First-principles data

Q: What does DFT (LDA) give for SnAlRu₃Y [P6₃/mmc]?
A: The volume per atom is 18 Å³/atom.

Task: estimate the rVV10 result for C7H9N [Fdd2] (at 0.5 GPa).
Answer: volume per atom 9 Å³/atom
Experimentally, C7H9N (Fdd2) at ambient pressure has a volume of 9.48 Å³/atom (120 K, diffraction).